[PBE+D3(BJ)] AlGa5N6 (space group P-6m2, no. 187): density = 4.143 g/cm³, mean distance to the nearest neighbour = 1.840 Å, lattice constant a = 3.187 Å, mean distance from the Ga site to its 3 nearest neighbours = 1.840 Å
[r2SCAN+D3(BJ)] TaSnS4 (space group P-3m1): density = 5.639 g/cm³, mean distance to the nearest neighbour = 2.530 Å, lattice constant a = 3.442 Å, lattice constant c = 24.56 Å, mean distance from the Sn site to its 6 nearest neighbours = 2.561 Å
[DFT-PBEsol] Pt3PdSi4 (space group Pm, no. 6): density = 11.27 g/cm³, mean distance to the nearest neighbour = 2.424 Å, lattice constant a = 5.576 Å, lattice constant b = 3.567 Å, lattice constant c = 5.958 Å, β of the conventional cell = 90.09 °
[DFT-PBEsol] NbS2 (niobium disulfide) (space group I4_1/a, no. 88): density = 4.386 g/cm³, mean distance to the nearest neighbour = 2.356 Å, lattice constant a = 11.75 Å, lattice constant c = 6.888 Å, mean distance from the S site to its 3 nearest neighbours = 2.454 Å; vs experimental value: NbS2 (rhombohedral, R3m): density = 4.4 g/cm³ (298 K)
[DFT-PBE] half-Heusler MnNiSb: density = 7.578 g/cm³, mean distance to the nearest neighbour = 2.559 Å, lattice constant a = 5.909 Å, mean distance from the Ni site to its 8 nearest neighbours = 2.559 Å; vs experimental value: density = 7530 kg/m³ (C1_b half-Heusler), a = 5.92 Å (C1_b half-Heusler)
[DFT (LDA)] Pt4B3 (space group C2/c, no. 15): density = 16.75 g/cm³, lattice constant a = 6.835 Å, lattice constant b = 5.324 Å, lattice constant c = 8.979 Å, β of the conventional cell = 99.46 °, mean distance from the Pt site to its 5 nearest neighbours = 2.273 Å
[DFT-PBE] ZnTe (zinc telluride) (space group P6_3mc, no. 186): density = 5.431 g/cm³, mean distance to the nearest neighbour = 2.674 Å, lattice constant a = 4.365 Å, lattice constant c = 14.31 Å, mean distance from the Te site to its 4 nearest neighbours = 2.676 Å; vs experimental value: ZnTe (F-43m): density = 5.636 g/cm³ (300 K)
[DFT-PBEsol] HfVSe4 (space group Cmmm): density = 6.614 g/cm³, mean distance to the nearest neighbour = 2.498 Å, lattice constant a = 8.650 Å, lattice constant b = 8.769 Å, lattice constant c = 3.610 Å, mean distance from the V site to its 6 nearest neighbours = 2.475 Å
[DFT-PBEsol] ZnPtP2 (space group R3m, no. 160): density = 7.057 g/cm³, mean distance to the nearest neighbour = 2.292 Å, lattice constant a = 3.844 Å, lattice constant c = 17.79 Å, mean distance from the Pt site to its 4 nearest neighbours = 2.290 Å
[DFT-PBEsol] wurtzite lithium bromide (space group P6_3mc, no. 186): density = 2.943 g/cm³, mean distance to the nearest neighbour = 2.514 Å, lattice constant a = 4.136 Å, lattice constant c = 6.616 Å, shortest distance from Li to another atom = 2.514 Å; vs experimental value: LiBr (Fm-3m): density = 3.47 g/cm³ (single crystal, 298 K)
[DFT-PBE] Mg3SSeTe (space group P3m1, no. 156): density = 3.096 g/cm³, mean distance to the nearest neighbour = 2.567 Å, lattice constant a = 4.277 Å, lattice constant c = 10.55 Å, mean distance from the Mg site to its 4 nearest neighbours = 2.630 Å
[DFT-PBEsol] GeSiO4 (space group F-43m, no. 216): density = 2.358 g/cm³, mean distance to the nearest neighbour = 1.638 Å
[DFT-PBE] NbMo3N4 (space group P-6m2, no. 187), ordered P-6m2 structure with 6% unlike-atom pairs: density = 8.822 g/cm³, mean distance to the nearest neighbour = 2.191 Å, lattice constant a = 2.879 Å, lattice constant c = 22.90 Å
[PBE+D3(BJ)] WSeTe (space group P-3m1, no. 164): density = 9.826 g/cm³, mean distance to the nearest neighbour = 2.604 Å, lattice constant a = 3.388 Å, lattice constant c = 13.27 Å, mean distance from the W site to its 6 nearest neighbours = 2.632 Å
[PBE+D3(BJ)] NbReSe4 (space group P-6m2, no. 187): density = 8.201 g/cm³, mean distance to the nearest neighbour = 2.550 Å, lattice constant a = 3.374 Å, lattice constant c = 12.22 Å, mean distance from the Nb site to its 6 nearest neighbours = 2.580 Å
[DFT-PBEsol] LiMgHBr2 (space group P2/m, no. 10): density = 3.216 g/cm³, mean distance to the nearest neighbour = 2.332 Å, lattice constant a = 3.712 Å, lattice constant b = 3.703 Å, lattice constant c = 7.429 Å, β of the conventional cell = 103.9 °
[DFT-PBEsol] AgAu2Sn (space group Pmm2, no. 25): density = 14.04 g/cm³, mean distance to the nearest neighbour = 2.900 Å, lattice constant a = 4.860 Å, lattice constant b = 5.835 Å, lattice constant c = 5.177 Å, mean distance from the Au site to its 12 nearest neighbours = 2.961 Å
[PBE+D3(BJ)] W2V2S5Se3 (space group P3m1, no. 156): density = 6.688 g/cm³, mean distance to the nearest neighbour = 2.416 Å, lattice constant a = 3.192 Å, lattice constant c = 24.39 Å, mean distance from the V site to its 6 nearest neighbours = 2.431 Å
[DFT-r2SCAN] TaTi3Ge4Si4 (space group C2, no. 5): density = 6.723 g/cm³, mean distance to the nearest neighbour = 2.547 Å, lattice constant a = 8.447 Å, lattice constant b = 4.910 Å, lattice constant c = 8.663 Å, β of the conventional cell = 90.10 °
[DFT-PBEsol] cubic zinc sulfide: density = 4.211 g/cm³, mean distance to the nearest neighbour = 2.320 Å, lattice constant a = 5.357 Å, shortest distance from Zn to another atom = 2.320 Å; vs experimental value: density = 4.08 g/cm³ (cubic), a = 5.41 Å (quoted from Landolt-Börnstein)
[DFT-PBE] Sr2ZrFeO6 (space group Fm-3m, no. 225) (remark: doubtful): density = 5.565 g/cm³, mean distance to the nearest neighbour = 2.093 Å, lattice constant a = 7.933 Å, mean distance from the Sr site to its 12 nearest neighbours = 2.806 Å
[DFT-r2SCAN] SrCl2 (strontium chloride) (space group P4_2/mnm, no. 136) (remark: doubtful: two programs disagree under PBEsol): density = 2.612 g/cm³, lattice constant a = 6.708 Å; vs experimental value: SrCl2 (Fm-3m): density = 3.09 g/cm³
[DFT-r2SCAN] GeSb2Te4 (space group I-4m2): density = 6.165 g/cm³, mean distance to the nearest neighbour = 3.009 Å, lattice constant a = 6.080 Å, lattice constant c = 12.04 Å, mean distance from the Te site to its first shell of neighbours = 3.035 Å; vs experimental value: GeSb2Te4 (stable, layered, R-3m): density = 6.467 g/cm³ (calculated from lattice parameters)
[DFT-PBEsol] Li2TaVO6 (space group R-3, no. 148): density = 5.809 g/cm³, mean distance to the nearest neighbour = 1.898 Å, lattice constant a = 5.020 Å, lattice constant c = 13.43 Å, mean distance from the V site to its 6 nearest neighbours = 1.865 Å